[r²SCAN] K₃O₆PmPr₂ [C2/m, No. 12]: electron density-of-states effective mass = 1.5 m₀, 300 K effective density of conduction-band states NC = 4.7e+19 per cm³, energy separation to the next conduction band = 0.65 eV, effective mass (holes) = 3.4 m₀, density of states effective mass of holes = 7.2 m₀, valence band effective density of states Nv at 300 K = 4.9e+20 per cm³
[r2SCAN+rVV10] F₅Nb [Pnma, No. 62]: cell volume per atom = 15.1 A^3/atom; vs measured: F5Nb (C2/m): volume = 14.72 Å³/atom (diffraction)
[r²SCAN] Y2RuIrGa4 [Amm2]: mean net atomic charge of Y from Bader analysis = 1.71 e, mean net atomic charge of Ru from Bader analysis = -1.23 e, mean net atomic charge of Ir from Bader analysis = -1.68 e, mean net atomic charge of Ga from Bader analysis = -0.13 e
[r2SCAN+rVV10] SiTa₃Te₆ [Pnma, No. 62]: cell volume per atom = 26.0 A^3/atom
[r2SCAN+U] Bi₂CoFeO₆ [P4mm, No. 99]: Co spin moment magnitude (with SOC) = 2.74 μB, Fe spin moment magnitude (with SOC) = 3.69 μB
[r2SCAN+rVV10] CuTa2S4 [P3m1]: cell volume per atom = 17.6 A^3/atom
[r²SCAN] TiRhGa2 [Cmcm]: unscreened Drude plasma energy = 3.88 eV, smallest principal Drude plasma energy ħω_p = 2.86 eV, lowest plasmon frequency = 16.67 eV, solar absorptance of an opaque sample = 44 %, light transmittance τv of a 10 nm layer = 26 %, bandwidth of hyperbolic dispersion = 0.00 eV
[r2SCAN+rVV10] AsBa₆Sb₂Se [P2₁/c, No. 14]: mean net atomic charge of Ba from Bader analysis = 1.23 e, mean net atomic charge of Sb from Bader analysis = -1.98 e, mean net atomic charge of As from Bader analysis = -1.91 e, mean net atomic charge of Se from Bader analysis = -1.51 e